DFT results

| Compound | Symmetry | Case | Method | Remark | Result | lab value |
|---|---|---|---|---|---|---|
| Li$_8$Ba$_3$Sr$_3$Si$_4$N$_{12}$ | P2 | - | r²SCAN | - | high-frequency dielectric constant ε$_∞$ (r2SCAN) 5.03 | - |
| ordered Ga$_{0.25}$Al$_{0.75}$As(100) slab | P-43m | - | RPBE | - | N adsorption energy (RPBE) 0.96 eV | - |
| Ba$_2$ZrTiO$_6$ | R-3m | - | HSE06 | - | computed band gap 3.77 eV | Ba2ZrTiO6 (alloy, Pm-3m): band gap 3.3 eV (diffuse reflectance) |
| LaAcO$_3$ | P3m1 | - | HSE06 | - | computed band gap 5.25 eV | - |
| YHf$_3$N$_5$ | Cmcm | ion: Cu, by: interstitial, directions: 1 | HSE06 (on a learned potential's structures, which DFT didn't relax again where its forces were small, with any size correction from that potential's own relaxations, and in HSE06's lattice) | - | copper interstitial migration energy along the most favorable pathway (HSE06) 3.98 eV | - |
| ordered Mg$_{0.5}$Cd$_{0.5}$Te | R-3m | - | r²SCAN+rVV10 | - | shear modulus μ 28 GPa; modulus of elasticity 72 GPa | - |
| Ba$_2$Pt$_2$Al | Fdd2 | - | r²SCAN | - | formation enthalpy -0.85 eV atom⁻¹ | - |
| Fe2IrAl2 | I4/mmm | (110) surface | r²SCAN | - | workfunction 4.87 eV | - |
| LiInHf$_2$S$_6$ | I4$_1$/amd | - | r²SCAN+rVV10 | - | total magnetic moment per atom 0.00 μ_B/atom | - |
| reidite-type hafnium orthosilicate | - | $\mathrm{Ni_{i}}$ center | r²SCAN, against HSE06's band edges | - | donor energy level below the bottom of the conduction band 1.96 eV; acceptor ionization energy 5.64 eV; depth of the defect's deepest level from the nearer band edge 3.18 eV | - |
| CaBiZnO2(AsO4) | Pnma | (100) surface | r²SCAN | - | surface energy γ 0.87 J/m^2 | - |
| BaAg$_3$ZnTa$_3$O$_{12}$(02-21) slab | R-3 | - | r²SCAN | - | surface energy γ 0.85 J/m^2 | - |
| La$_4$MgRu$_9$Rh$_6$As$_{48}$ | R-3 | - | r²SCAN | - | total magnetic moment per atom 0.00 μ_B/atom | - |
| BaLa$_2$PdPt$_2$ | Pnma | - | r²SCAN+rVV10 | - | total magnetic moment per atom 0.00 μ_B/atom | - |
| SrAu2S2 | I41/amd | - | HSE06 | - | computed minimum direct band gap 2.42 eV; computed SOC-corrected band gap 2.15 eV | - |
| Mg$_3$HgBe$_4$F$_{16}$ | P-4 | - | a hybrid's calculation of manganese's light (HSE06 ΔSCF on r²SCAN+U's structure, scaled to measurement) | - | E$_{em}$(Mn²⁺) 2.54 eV | - |
| NaLi$_2$Mg$_6$Ga$_3$Te$_{12}$ | I-42m | - | r²SCAN+rVV10 | - | formation enthalpy -0.85 eV atom⁻¹ | - |
| LiHoTe2 | I41/amd | - | r²SCAN | 4f moments left out | total magnetic moment per atom 0.00 μ_B/atom | - |
| TbCrSi(20-21) slab | P-62m | - | r²SCAN | - | surface energy γ 1.52 J/m^2 | - |
| In$_3$Hf$_6$N$_4$ | R3m | - | r²SCAN | - | E$_{coh}$ 6.19 eV atom⁻¹; N(E$_F$) 0.442 per eV per atom | - |
| Ti$_2$TaC$_3$(110) slab | P4/nmm | slab: large | r²SCAN | - | adsorption energy E$_{ads}$ of H at the r2SCAN level -0.36 eV | - |
| Ba$_6$WO$_6$F$_6$ | R-3 | - | r²SCAN+rVV10 | - | volume 18.7 Å³ per atom | - |
| NaSr$_2$(SO$_4$)$_2$(OH) | P3$_1$ | - | PBEsol | - | formation enthalpy -2.11 eV atom⁻¹ | - |
| MnNb$_3$O$_6$ | C2/m | - | r²SCAN | - | total magnetic moment per atom 0.00 μ_B/atom | - |
| VS$_3$ | P2$_1$/m | - | r²SCAN+rVV10 | - | E$_{exf}$ per unit area 22.1 meV/Å² | - |
| Y$_4$Hg$_3$F$_{18}$ | I-43m | - | r²SCAN | - | total magnetic moment per atom 0.00 μ_B/atom | - |
| AuRhS$_2$ | R-3m | - | r²SCAN+rVV10 | - | shear modulus μ 35 GPa; modulus of elasticity 97 GPa | - |
| Mn$_3$P | I-4 | - | r²SCAN | - | volume 13.1 Å³ per atom | volume 12.13 Å³/atom (diffraction) |
| KMg$_4$SbTe$_3$(01-12) slab | P-3m1 | - | r²SCAN+rVV10 | - | depth of the valence band maximum below the vacuum level in semilocal DFT 4.54 eV; EA (semi-local DFT) 2.94 eV | - |
| Rb$_3$HoO$_3$ | C2/m | - | r²SCAN | - | D$_{calc}$ 4.71 g/cm^3; formation energy with respect to competing phases 56 meV/atom | - |
| Sr$_3$IrO$_6$ | Fddd | - | r²SCAN+rVV10 | - | volume 14.5 Å³ per atom | - |
| K$_4$Hg$_2$PoSe | Amm2 | - | HSE06 | - | computed band gap 0.28 eV | - |